DFT results

GGA-PBE predicts that Ba3MgP2O (P4/mmm) has a density ρ of 3.737 g/cm³, a ⟨d_NN⟩ of 2.577 angstrom, a cell length a of 4.575 angstrom, a cell parameter along the c axis of 10.91 angstrom and a ⟨d_NN⟩ (Mg site, 2-fold coordination) of 2.387 angstrom.
GGA-PBEsol gives Ag3 Ti5 (Amm2) a density ρ of 7.110 g/cm³, a ⟨d_NN⟩ of 2.741 angstrom, a cell length a of 3.104 angstrom, a unit cell dimension b of 6.656 angstrom, a cell parameter along the c axis of 12.73 angstrom and a ⟨d_NN⟩ (Ti site, 12-fold coordination) of 2.891 angstrom.
Experiment gives Ba2 O5 W1 (Pnma) a = 7.383, b = 5.714, c = 11.47 Å (single crystal, single-crystal X-ray diffraction, on the paper's own axes). GGA-PBE gives Ba2 O5 W1 (Pnma) a density ρ of 7.006 g/cm³, a ⟨d_NN⟩ of 2.116 angstrom, a cell length a of 7.541 angstrom, a unit cell dimension b of 5.800 angstrom, a cell parameter along the c axis of 11.67 angstrom and a ⟨d_NN⟩ (Ba site, 10-fold coordination) of 2.898 angstrom.
Measurements on Ta (Im-3m) find a density of 16.6 g/cm³ (cubic) and a = 3.3 Å (cubic). GGA-PBEsol gives alpha-Ta a density ρ of 17.02 g/cm³, a ⟨d_NN⟩ of 2.841 angstrom, a cell length a of 3.281 angstrom and a ⟨d_NN⟩ (Ta site, 8-fold coordination) of 2.841 angstrom.
As measured, Li6MgBr8 (Fm-3m) has a = 10.98 Å (single crystal, single-crystal X-ray diffraction). GGA-PBEsol predicts that Suzuki-type Li₆MgBr₈ (Fm-3m) has a density ρ of 3.676 g/cm³, a ⟨d_NN⟩ of 2.685 angstrom, a cell length a of 10.84 angstrom and a mean radius of the first coordination shell around the bromine site of 2.703 angstrom.
PBE+D3(BJ) predicts that GaBiTe4 (P2/m) has a density ρ of 7.358 g/cm³, a ⟨d_NN⟩ of 2.918 angstrom, a cell length a of 6.997 angstrom, a unit cell dimension b of 3.300 angstrom, a cell parameter along the c axis of 7.790 angstrom and a conventional unit cell angle β of 98.03 deg.
Experimentally, Sn (phase not stated) has a density of 7.3 g/cm³ (293 K, higher of two allotrope values). GGA-PBE gives simple cubic Sn a density ρ of 6.691 g/cm³, a ⟨d_NN⟩ of 3.089 angstrom, a cell length a of 3.089 angstrom and a ⟨d_NN⟩ (Sn site, 3-fold coordination) of 3.089 angstrom.
GGA-PBE gives Mg1 Pb1 Se1 Te1 (R3m) a density ρ of 6.459 g/cm³, a ⟨d_NN⟩ of 2.952 angstrom, a cell length a of 4.271 angstrom, a cell parameter along the c axis of 21.38 angstrom and a ⟨d_NN⟩ (Mg site, 6-fold coordination) of 2.920 angstrom.
PBE+D3(BJ) gives Hg3 Na1 O2 (Pmma) a density ρ of 9.254 g/cm³, a ⟨d_NN⟩ of 2.202 angstrom, a cell length a of 6.670 angstrom and a ⟨d_NN⟩ (Na site, 2-fold coordination) of 2.269 angstrom.
PBE+D3(BJ) predicts that Cd1 Cu2 O4 Si1 (P-3m1) has a density ρ of 5.870 g/cm³, a ⟨d_NN⟩ of 2.001 angstrom, a cell length a of 2.840 angstrom, a cell parameter along the c axis of 13.43 angstrom and a ⟨d_NN⟩ (Si site, 6-fold coordination) of 1.858 angstrom.
Experiment gives CuAlO2 (P63/mmc) a = 2.863, c = 11.314 Å (delafossite, 2H). Experiment gives CuAlO2 (rhombohedral, R-3m) a density of 5.104 g/cm³ (X-ray). GGA-PBE predicts that 2H delafossite CuAlO₂ has a density ρ of 4.957 g/cm³, a ⟨d_NN⟩ of 1.895 angstrom, a cell length a of 2.882 angstrom, a cell parameter along the c axis of 11.41 angstrom and a shortest interatomic distance involving Cu of 1.884 angstrom.
GGA-PBEsol predicts that In1 Na2 Sn1 (F-43m) has a density ρ of 4.520 g/cm³, a ⟨d_NN⟩ of 3.219 angstrom, a cell length a of 7.433 angstrom and a ⟨d_NN⟩ (Sn site, 8-fold coordination) of 3.219 angstrom.
GGA-PBE predicts that Au2Cu2InAl (P-6m2) has a density ρ of 11.32 g/cm³, a ⟨d_NN⟩ of 2.633 angstrom, a cell length a of 4.475 angstrom, a cell parameter along the c axis of 5.606 angstrom and a mean radius of the first coordination shell around the gold site of 2.732 angstrom.
GGA-PBE predicts that Al2 As1 Ga4 N8 Y1 (I-4m2) has a density ρ of 4.942 g/cm³, a ⟨d_NN⟩ of 1.974 angstrom, a cell length a of 6.640 angstrom, a cell parameter along the c axis of 9.278 angstrom and a ⟨d_NN⟩ (As site, 4-fold coordination) of 2.159 angstrom.
GGA-PBEsol predicts that C1 Hf2 N1 (Fd-3m) has a density ρ of 13.49 g/cm³, a ⟨d_NN⟩ of 2.272 angstrom and a cell length a of 9.104 angstrom.
r²SCAN predicts that Al2 Ga2 In1 Sb5 (Cm) has a density ρ of 5.021 g/cm³, a ⟨d_NN⟩ of 2.680 angstrom, a cell length a of 14.61 angstrom, a unit cell dimension b of 4.412 angstrom, a cell parameter along the c axis of 10.81 angstrom and a conventional unit cell angle β of 119.4 deg.